Simulation summary

r²SCAN run on Th₃LiAsO₅ (R3̄m) finished: density = 9.13 g/cm³, energy above competing phases = 720 meV/atom, cohesive energy = 6.39 eV/atom, states at Fermi level = 0.22 per eV per atom
isotropic Eliashberg theory in PBEsol run on LaTcRuSi2 (I-4m2) finished: superconducting temperature by isotropic Eliashberg theory = 0.6 K
r²SCAN run on Mg₃La₂Li (P6₃/mmc) finished: volume = 28.0 Å³/atom
r2SCAN with independent particles and HSE06's gap, at 589 nm run on double perovskite MoZnBa₂O₆ finished: birefringence at 589 nm, if that lies below the direct gap = 0.000, refractive index at 589 nm, if that lies below the direct gap = 2.34
r²SCAN run on Ga₅Sc₃O₁₂ (Ia3̄d) finished: density-of-states mass of the electrons = 0.77 mₑ, electron mass in the lightest direction = 0.89 mₑ, electron mass in the heaviest direction = 0.89 mₑ, electrons' distance to the next band at their edge = 0.23 eV, density-of-states mass of the holes = 8.24 mₑ, hole mass in the lightest direction = 4.74 mₑ
GGA-PBEsol run on Pt₂SrNaH₆ (P4/mmm) finished: logarithmic mean energy of the phonons that couple = 68.3 meV, London penetration depth without defects = 34 nm, coherence length without defects = 1389 nm, spread of the superconducting gap over the Fermi surface = 69 %, product of λ and the phonons' mean square energy = 3405 meV²
r2SCAN+rVV10 run on In₃Sr₅ (I4/mcm) finished: spin polarisation of the current, negative for the minority spin = 0.0 %, root-mean-square Fermi velocity = 2.94 10⁵ m/s, lowest plasma frequency of any direction = 1.96 eV, resistivity times mean free path = 37.5 10⁻¹⁶ Ω m², resistivity times mean free path, along the best axis = 35.4 10⁻¹⁶ Ω m², resistivity times mean free path, along the worst axis = 38.6 10⁻¹⁶ Ω m²
LDA run on α-Li₃N finished: volume = 10.3 Å³/atom; vs measured: volume 11.36 Å³/atom (diffraction)
r²SCAN run on BaPd2Cd2 (P4/mmm) finished: density = 7.90 g/cm³, energy above competing phases = 29 meV/atom, cohesive energy = 2.98 eV/atom, states at Fermi level = 0.34 per eV per atom
r2SCAN+rVV10 run on KBrCl₂ (Pbca) finished: density = 2.71 g/cm³, cohesive energy = 2.52 eV/atom
r²SCAN run on infinite-layer FeSrO₂ finished: density-of-states mass of the electrons = 0.51 mₑ, electron mass in the lightest direction = 0.16 mₑ, electron mass in the heaviest direction = 0.95 mₑ, electrons' distance to the next band at their edge = 1.29 eV, density-of-states mass of the holes = 5.46 mₑ, hole mass in the lightest direction = 0.54 mₑ
r²SCAN run on CsWO₆As (Fddd) finished: net moment = 0.00 μB/atom